Simulation summary

orthorhombic ZnSiO₃ (No. 72) by PBE -> length of lattice vector a 9.470 Å, lattice parameter b 11.01 Å, c-axis length 5.532 Å, mass density 3.257 g/cm³, average nearest-neighbor distance 1.702 Å, minimum distance from Si to its nearest neighbors 1.635 Å [lab value: ZnSiO3 (amorphous): density = 3.86 g/cm³ (glass)]
orthorhombic Rb₂MnSnO₃ (No. 62) by PBE+U -> length of lattice vector a 14.34 Å, lattice parameter b 6.381 Å, c-axis length 7.488 Å
orthorhombic MoPAs (No. 36), +3.6% [100] uniaxial strain by r2SCAN -> length of lattice vector a 3.318 Å, lattice parameter b 11.45 Å, c-axis length 5.100 Å, mass density 6.922 g/cm³, average nearest-neighbor distance 2.359 Å, minimum distance from P to its nearest neighbors 2.287 Å
ilmenite-type MgMnO₃ by PBEsol -> length of lattice vector a 4.927 Å, c-axis length 13.67 Å, mass density 4.410 g/cm³, average nearest-neighbor distance 1.908 Å [lab value: a = 4.945, c = 13.73 Å (trigonal)]
Sc4InN5 (R-3m), -3% biaxial strain in the (0001) plane by PBEsol -> length of lattice vector a 3.097 Å, c-axis length 39.37 Å, mass density 5.555 g/cm³, average nearest-neighbor distance 2.207 Å, minimum distance from In to its nearest neighbors 2.267 Å, first-shell In bond distance (max.) 2.267 Å
orthorhombic InAlPAs (No. 25), +1% [100] uniaxial strain by PBEsol -> length of lattice vector a 4.108 Å, lattice parameter b 4.093 Å, c-axis length 5.742 Å, mass density 4.261 g/cm³, average nearest-neighbor distance 2.456 Å, minimum distance from As to its nearest neighbors 2.461 Å
C (Fd-3m) by r2SCAN -> length of lattice vector a 3.560 Å, mass density 3.536 g/cm³, average nearest-neighbor distance 1.542 Å [lab value: a = 3.567 Å (diamond, 298 K, natural specimen, X-ray diffraction), density = 3.52 g/cm³ (diamond, CVD)]
rhombohedral Pb₂HfTiO₆ (No. 160), +1.5% biaxial strain parallel to (112̄0) by PBEsol -> length of lattice vector a 5.729 Å, c-axis length 14.28 Å, mass density 9.164 g/cm³, average nearest-neighbor distance 2.055 Å, minimum distance from Hf to its nearest neighbors 1.999 Å, first-shell Hf bond distance (max.) 2.200 Å
cubic PtHg₄ (No. 229) by PBEsol -> length of lattice vector a 6.245 Å, mass density 13.60 g/cm³, average nearest-neighbor distance 2.704 Å [lab value: a = 6.186 Å (diffraction)]
Ge3TiO8 (Cmmm) by PBE (remark: doubtful) -> length of lattice vector a 8.633 Å, lattice parameter b 10.04 Å, average of the 8 shortest interatomic distances from the Ge site 2.202 Å
monoclinic MgCd₂Zn₂O₅ (No. 12), -2.25% [100] uniaxial strain by PBE -> length of lattice vector a 9.776 Å, lattice parameter b 4.580 Å, c-axis length 7.107 Å, mass density 6.645 g/cm³, average nearest-neighbor distance 2.124 Å, minimum distance from Zn to its nearest neighbors 2.094 Å
monoclinic Na₄SnO₃ (No. 9), -2.4% biaxial strain parallel to (100) by r2SCAN -> length of lattice vector a 5.840 Å, lattice parameter b 16.19 Å, c-axis length 5.708 Å, mass density 3.370 g/cm³, average nearest-neighbor distance 2.152 Å, minimum distance from Sn to its nearest neighbors 2.023 Å
rhombohedral MnSnSe₃ (No. 146), ferromagnetic by PBE -> length of lattice vector a 6.776 Å, c-axis length 18.71 Å, mass density 5.499 g/cm³, average nearest-neighbor distance 2.589 Å
B2 CoAl by PBEsol -> length of lattice vector a 2.823 Å, mass density 6.343 g/cm³, average nearest-neighbor distance 2.445 Å, minimum distance from Al to its nearest neighbors 2.445 Å, first-shell Al bond distance (max.) 2.445 Å [lab value: a = 2.86 Å, density = 6.04 g/cm³]
tetragonal CuO (No. 131), +1.5% biaxial strain parallel to (001) by PBE -> length of lattice vector a 2.997 Å, c-axis length 5.107 Å, mass density 5.760 g/cm³, average nearest-neighbor distance 1.969 Å, minimum distance from Cu to its nearest neighbors 1.969 Å, first-shell Cu bond distance (max.) 1.969 Å [lab value: unstrained CuO (C2/c): density = 6.45 g/cm³ (298 K)]
tetragonal Ni₂HgSi (No. 123) by PBE -> length of lattice vector a 2.853 Å, c-axis length 6.672 Å, mass density 10.58 g/cm³, average nearest-neighbor distance 2.501 Å, minimum distance from Ni to its nearest neighbors 2.384 Å, first-shell Ni bond distance (max.) 2.887 Å
trigonal SrNbSbS₆ (No. 149) by LDA -> length of lattice vector a 6.416 Å, c-axis length 6.094 Å, mass density 3.781 g/cm³, average nearest-neighbor distance 2.488 Å
tetragonal Ti₂CO₂ (No. 119), 2 GPa by PBE -> length of lattice vector a 3.276 Å, c-axis length 12.08 Å, mass density 3.579 g/cm³, average nearest-neighbor distance 1.882 Å, minimum distance from O to its nearest neighbors 1.842 Å, first-shell O bond distance (max.) 1.842 Å
rhombohedral Cd₂TiSnO₆ (No. 146) by PBEsol -> length of lattice vector a 5.380 Å, c-axis length 14.88 Å, mass density 6.508 g/cm³, average nearest-neighbor distance 2.025 Å
hexagonal BiF₅ (No. 194) by r2SCAN+D3(BJ) (remark: doubtful) -> length of lattice vector a 5.949 Å
monoclinic AgCuO₂ (No. 12) by PBE (remark: doubtful) -> length of lattice vector a 6.556 Å [lab value: a = 6.062, b = 2.802, c = 5.859 Å (powder X-ray diffraction, on the paper's own axes)]
hexagonal Ti₃Al (No. 194) by PBEsol -> length of lattice vector a 5.682 Å, c-axis length 4.605 Å, mass density 4.401 g/cm³, average nearest-neighbor distance 2.796 Å [lab value: a = 5.775, c = 4.655 Å, density = 4.2 g/cm³]
monoclinic ZrPtS₄ (No. 10), -1% [010] uniaxial strain by PBE+D3(BJ) -> length of lattice vector a 5.645 Å, lattice parameter b 3.572 Å, c-axis length 5.839 Å, mass density 5.852 g/cm³, average nearest-neighbor distance 2.447 Å, minimum distance from S to its nearest neighbors 2.415 Å
tetragonal Ba₂ZrSnO₆ (No. 123), +2.4% biaxial strain parallel to (110) by PBEsol -> length of lattice vector a 5.891 Å, c-axis length 4.273 Å, mass density 6.507 g/cm³, average nearest-neighbor distance 2.256 Å, minimum distance from Zr to its nearest neighbors 2.056 Å, first-shell Zr bond distance (max.) 2.136 Å